First-principles data

Rb$_2$TeCl$_6$ (rubidium hexachlorotellurate) (I4/m, no. 87), (1 0 1) facet, 5.9 Å thick layer | LDA | calculated band gap E$_g$: 2.79 eV [experimental value: bulk Rb2TeCl6 (Fm-3m): optical gap 2.38 eV (300 K, diffuse reflectance)]
Ta3Mo (P21/m) | r²SCAN+D3(BJ)+SOC | calculated band gap E$_g$: 0.00 eV
CoAsS (cobalt sulfarsenide) (Pmn2$_1$, no. 31), (0 1 0) facet, 4.5 Å thick layer | PBEsol | calculated band gap E$_g$: 0.00 eV [experimental value: bulk CoAsS (cobaltite, Pca21): band gap 0.6 eV (298 K)]
AuY<sub>5</sub>Te<sub>4</sub> (I4/m) | HSEsol | calculated band gap E$_g$: 0.00 eV
TiNb$_5$Co$_{16}$Al$_2$ intermetallic (Fmmm, no. 69) | PBEsol | calculated band gap E$_g$: 0.00 eV
lanthanum oxide (LaO$_2$) (Immm, no. 71), (1 0 0) facet, 11.1 Å thick layer | HSE12+SOC | calculated band gap E$_g$: 2.90 eV
Ag$_2$Al intermetallic (C2/c, no. 15), (0 0 1) facet, 4.6 Å thick layer | r2SCAN | calculated band gap E$_g$: 0.00 eV
SbInO3 (R3c) | HSE06 (remark: doubtful) | calculated band gap E$_g$: 4.09 eV
MgNb$_2$Ir$_3$ intermetallic (P4/mmm, no. 123), (1 1 0) facet, 6.2 Å thick layer | r²SCAN+SOC | calculated band gap E$_g$: 0.00 eV
Ti$_3$In intermetallic (Fm-3m, no. 225) | PBEsol+SOC | calculated band gap E$_g$: 0.00 eV
Co$_3$Ga$_4$ intermetallic (C2/m, no. 12) | N12 | calculated band gap E$_g$: 0.00 eV
GaBi$_2$ intermetallic (I4/mmm, no. 139) | r²SCAN+SOC | calculated band gap E$_g$: 0.00 eV
Pd3AuZn4 (P4/mmm), (110) surface, 6.1 Å film | HSE06 | calculated band gap E$_g$: 0.00 eV
Hf2IrPd, (001) film, about 9 Å thick (on the ordered crystal's own axes), with Rh for the outermost Ir | HSE06 | calculated band gap E$_g$: 0.00 eV
(1 1 0)-oriented Pb$_2$CdSeTe$_2$ surface (C2/m, no. 12), 8.3 Å thick layer | TM | calculated band gap E$_g$: 1.34 eV
strontium bismuth sulfide (SrBi$_2$S$_6$) (P-31m, no. 162) | rev-vdW-DF2 (remark: doubtful: the gap is so narrow that the bands may be crossed or inverted) | calculated band gap E$_g$: 0.05 eV
Na2TlPO4 (I-42m), (100) surface, 14.1 Å film | HSE06 | calculated band gap E$_g$: 3.39 eV
Ti2Fe (I4/mmm) | r2SCAN | calculated band gap E$_g$: 0.00 eV
Rb2SrZn2Se3S (Cm) | DD-r²SCANH | calculated band gap E$_g$: 3.30 eV
CrB-type ScSi (Cmcm) | r2SCAN | calculated band gap E$_g$: 0.00 eV [experimental value: band gap 0 eV (metallic, no gap)]
(0001)-oriented SiGe surface (P-6m2, no. 187), 19.3 Å film with H-terminated surfaces | HSE06@PBE | calculated band gap E$_g$: 1.10 eV [experimental value: Si0.5Ge0.5 (alloy, amorphous): optical gap 1.43 eV (film, hydrogenated a-Si,Ge:H, about 50 at.% Ge, magnetron sputtered, Tauc plot)]
Ca$_6$HfSe$_6$S$_2$ (I4/mmm, no. 139) | GW (G0W0@r²SCAN) | calculated band gap E$_g$: 3.59 eV
AlVO$_4$ (aluminum vanadate) (Cmcm, no. 63), (1 1 0) facet, 9.1 Å thick layer | LAK | calculated band gap E$_g$: 1.75 eV
LiRaAgAs2 (I-4m2) | r2SCAN | calculated band gap E$_g$: 0.00 eV
BaSrO2 (P-6m2) | HSEsol | calculated band gap E$_g$: 4.03 eV
Sn$_3$GeTe$_4$ (Amm2, no. 38) | HSE06 | calculated band gap E$_g$: 0.00 eV
tantalum molybdenum boride (TaMoB) (Cmcm, no. 63), (0 0 1) facet, 7.9 Å thick layer | HSE06 | calculated band gap E$_g$: 0.00 eV
barium cobalt nitride (Ba$_2$CoN$_2$) (I4/mmm, no. 139), (0 0 1) facet, 6.3 Å thick layer | HSE06 (remark: doubtful) | calculated band gap E$_g$: 0.68 eV
Mg2InPN4 (Pmn21) | SCAN0 | calculated band gap E$_g$: 4.24 eV
Ca$_2$Ru$_2$BC (P4mm, no. 99) | r2SCAN | calculated band gap E$_g$: 0.00 eV
indium zirconium fluoride (In$_2$ZrF$_6$) (C2/m, no. 12), (0 1 0) facet, 15.5 Å thick layer | HSE06 | calculated band gap E$_g$: 4.02 eV
(10-10)-oriented Na$_3$Ba$_3$PBi$_2$ surface (P-62m, no. 189), 7.2 Å thick layer | HISS | calculated band gap E$_g$: 0.54 eV